Simulation summary

PET-OMAD-S (machine-learned potential) gives Li7BiO6 (R3, no. 146) a second-order elastic constant C44 of 61.18 GPa, a Poisson's ratio (Voigt–Reuss–Hill average) of 0.218, a longitudinal wave velocity of the polycrystalline aggregate of 6.079 km s⁻¹, a speed of sound (shear waves, polycrystal) of 3.651 km s⁻¹ and a θD from the mean sound velocity of 561.3 K.

PET-OMat-S (machine-learned potential) gives CaMg2N2 (P-3m1, no. 164) a second-order elastic constant C44 of 86.54 GPa, a Poisson's ratio (Voigt–Reuss–Hill average) of 0.208, a longitudinal wave velocity of the polycrystalline aggregate of 8.248 km s⁻¹, a speed of sound (shear waves, polycrystal) of 5.005 km s⁻¹ and a θD from the mean sound velocity of 692.9 K.

MACE-MPA-0 (machine-learned potential) predicts that Ta3Fe3S8 (R-3m, no. 166) has a second-order elastic constant C44 of 9.45 GPa.

MACE-MPA-0 (machine-learned potential) predicts that Fe4Ni (R-3m, no. 166) has a second-order elastic constant C44 of 66.77 GPa, a Poisson's ratio (Voigt–Reuss–Hill average) of 0.304, a longitudinal wave velocity of the polycrystalline aggregate of 5.851 km s⁻¹, a speed of sound (shear waves, polycrystal) of 3.105 km s⁻¹ and a θD from the mean sound velocity of 454.0 K.

MACE-MPA-0 (machine-learned potential) gives Al2NP (P3m1) a second-order elastic constant C44 of 53.89 GPa.

PBEsol predicts that NbAs (I4_1md, no. 109) (in the NbP lattice) has a second-order elastic constant C44 of 97.49 GPa, a Poisson's ratio (Voigt–Reuss–Hill average) of 0.321, a longitudinal wave velocity of the polycrystalline aggregate of 6.821 km s⁻¹, a speed of sound (shear waves, polycrystal) of 3.506 km s⁻¹ and a θD from the mean sound velocity of 468.4 K. In the lab, unstrained NbAs (Weyl semimetal phase, I41md) shows a Debye temperature of 450 K (single crystal, calorimetric, thermal relaxation calorimetry).

r²SCAN predicts that CdAg (Pm-3m, no. 221) has a second-order elastic constant C44 of 52.92 GPa and a Poisson's ratio (Voigt–Reuss–Hill average) of 0.402.

LDA gives rock-salt TiN (Fm-3m) a second-order elastic constant C44 of 176.0 GPa, a Poisson's ratio (Voigt–Reuss–Hill average) of 0.232, a longitudinal wave velocity of the polycrystalline aggregate of 10.38 km s⁻¹, a speed of sound (shear waves, polycrystal) of 6.134 km s⁻¹ and a θD from the mean sound velocity of 968.1 K. Measurements on it find a C44 of 163 GPa (cubic), a Poisson's ratio of 0.25, a longitudinal speed of sound of 9.4 km/s (Brillouin scattering), a transverse speed of sound of 5.72 km/s (Brillouin scattering) and a Debye temperature of 650 K.

EAM (force field) gives Fe3Co2Pd2 (R3m, no. 160) a second-order elastic constant C44 of 44.58 GPa, a Poisson's ratio (Voigt–Reuss–Hill average) of 0.359, a longitudinal wave velocity of the polycrystalline aggregate of 4.904 km s⁻¹, a speed of sound (shear waves, polycrystal) of 2.297 km s⁻¹ and a θD from the mean sound velocity of 331.4 K.

SevenNet-0 (machine-learned potential) predicts that RuCoSn8 (I-4c2, no. 120) has a second-order elastic constant C44 of 9.56 GPa, a Poisson's ratio (Voigt–Reuss–Hill average) of 0.405, a longitudinal wave velocity of the polycrystalline aggregate of 3.227 km s⁻¹, a speed of sound (shear waves, polycrystal) of 1.291 km s⁻¹ and a θD from the mean sound velocity of 152.8 K.

MACE-MPA-0 (machine-learned potential) predicts that Ti3TaCo12 (R-3m, no. 166) has a second-order elastic constant C44 of 71.76 GPa.

PET-MAD-S 1.6 (machine-learned potential) gives ordered Sn0.3Ge0.1Si0.6 (R3m, no. 160) a second-order elastic constant C44 of 33.04 GPa.